Computed values

formula; symmetry; case; lab value; theory; remark; result
tetragonal Ba2BiH; P4/nmm, tetragonal; -; -; HSE06 hybrid DFT; -; average volume per atom 33.2 Å³/atom
monoclinic As3AuO6; C2/m, monoclinic; at 2 GPa; -; HSE06 hybrid DFT; -; "computed E_g^dir 2.706 eV; optical transition energy (median) 8.146 eV"
monoclinic Sc2IrNi2Pt; C2/m, monoclinic; -; -; PET-OMat-S (machine-learned potential); -; average volume per atom 15.4 Å³/atom
cubic Ca6Cd2N; Fm-3m, cubic; -; -; r2SCAN meta-GGA; -; average volume per atom 28.6 Å³/atom
monoclinic La2SiO5; C2/c, monoclinic; biaxially strained by +3% in the (001) plane, cell otherwise fixed; La2SiO5 (P21/c): optical gap 4.94 eV (undoped, indirect Tauc plot, diffuse reflectance); HSE06 hybrid DFT; -; computed band-gap energy 5.49 eV
FeNi; Pmma; -; FeNi (alloy, Fm-3m): ordered moment 2.6 μB (for Fe, neutron diffuse scattering); r2SCAN meta-GGA; -; "D(E) averaged from about 0.2 eV below to about 0.2 eV above E_F 0.645 states/eV per atom; Fermi velocity averaged over the Fermi surface 3.825 10⁵ m/s; spin polarisation in the vicinity of the Fermi level -56.03 %; maximum local spin moment 2.913 Bohr magnetons"
Nb2Cr2CN2; Imm2; -; -; HSE06 hybrid DFT; -; E_f -0.54 eV atom⁻¹
monoclinic LiAg2VS3Se; Cm, monoclinic; -; -; r2SCAN0; -; computed E_g^dir 2.483 eV
Cs2Na2HfSe4; C222; on the lattice of Cs2Ag2HfSe4; -; vdW-DF3-opt1; -; computed band-gap energy 2.47 eV
Zr4MnPd3; P4/mmm; -; -; DFT (PBEsol); without LO-TO splitting; highest-frequency Γ mode without LO–TO splitting 236 cm⁻¹
orthorhombic NiAg3O6; Cmmm, orthorhombic; same cell size and shape as NiCu3O6; -; HSE06 hybrid DFT; -; computed band-gap energy 0.00 eV
rhombohedral Sc2InO; R-3m, rhombohedral; -; -; MACE-MPA-0 (machine-learned potential); -; E_f -1.71 eV atom⁻¹
rhombohedral Co2BiSbO6; R-3, rhombohedral; -; -; PET-OMat-S (machine-learned potential); -; average volume per atom 13.6 Å³/atom
rhombohedral BiVCl6; R-3, rhombohedral; +2% strain along the [0001] axis, no transverse cell relaxation; -; HSE06 hybrid DFT; -; total magnetic moment per atom 0.25 Bohr magnetons per atom
cubic CaY2O4; Fd-3m, cubic; -; -; TPSS; doubtful: it includes the strain energy of another functional's geometry; E_f -3.45 eV atom⁻¹
TiIn2AlO6; R3; +2% biaxial strain in the (0001) plane; -; DFT-LDA; -; "D(E) averaged from about 0.2 eV below to about 0.2 eV above E_F 0.447 states/eV per atom; spin polarisation in the vicinity of the Fermi level 78.88 %; maximum local spin moment 0.492 Bohr magnetons"
tetragonal CeRuSbO; P4/nmm, tetragonal; same cell size and shape as CeRuAsO; -; MACE-MPA-0 (machine-learned potential); -; incompressibility 172 GPa
monoclinic Sc4PbAsTe2; P2/m, monoclinic; -; -; HSE06 hybrid DFT; -; average volume per atom 24.3 Å³/atom
orthorhombic Cd3Be2Se4Te; Imm2, orthorhombic; -; -; HSE06 hybrid DFT; -; "a-axis length 4.066 Å; unit cell dimension b 21.19 Å; c lattice constant 5.682 Å; ρ 5.419 g/cc; nearest-neighbor distance averaged over all atoms 2.410 Å"
RbHgTlCl6; P312; -; -; r2SCAN meta-GGA; -; conduction-band effective mass 0.89 m0
Pb5CdSe3S3; P4/mmm; -; -; SOGGA; -; "Hill-averaged shear modulus G_H 28.61 GPa; VRH-averaged elastic modulus E 73.70 GPa; C11 97.15 GPa; C12 61.36 GPa; C13 16.11 GPa; C33 139.9 GPa"
hexagonal CsTaBr3; P6_3/mmc, hexagonal; -; -; r2SCAN meta-GGA; -; E_f -1.22 eV atom⁻¹
tetragonal Ba2Sr2Se3Te; I4/mmm, tetragonal; -; -; B1WC; -; computed band-gap energy 2.70 eV
triclinic C20H20F6O4PS12; P-1, triclinic; -; a = 5.781, b = 9.22, c = 15.784 Å (single crystal, 293 K, single-crystal X-ray diffraction, on the paper's own axes); r2SCAN+D3(BJ); doubtful: two programs disagree under rVV10; a-axis length 5.680 Å